C15 YbCo2: calculated and measured properties

Volume. In the lab it is 15.04 Å³/atom (diffraction). Calculations give 16.76 Å³/atom with HSE, 14.95 Å³/atom with r²SCAN and 14.99 Å³/atom with SevenNet-0 (machine-learned potential).

Lattice constant a. Experiment gives 7.114 Å (polycrystal, powder X-ray diffraction) and 7.06 Å (C15 Cu2Mg type). Calculations give 7.004 Å with GGA-PBEsol.